DFT results

SnGe2SiO8 (Pmmm) (-0.75% biaxial strain in the (001) plane) was studied in PBE+D3(BJ), where its theoretical bandgap energy equals 1.51 eV.
fcc Ir (No. 225) (at 1.5 gigapascals) was studied in RPBE, where its theoretical bandgap energy equals 0.00 eV. Experimentally, Ir (Fm-3m) at ambient pressure has a band gap of 0 eV (a metal, no gap).
ordered Si0.5Sn0.5 (No. 44) ((001)-plane biaxial strain: -1.2%) was studied in HSE06 hybrid DFT, where its theoretical bandgap energy equals 0.26 eV.
ordered Cd0.5Zn0.5Ga2O4 (No. 216) ((110)-plane biaxial strain: -2.4%) was studied in HSE06@PBE, where its theoretical bandgap energy equals 3.63 eV.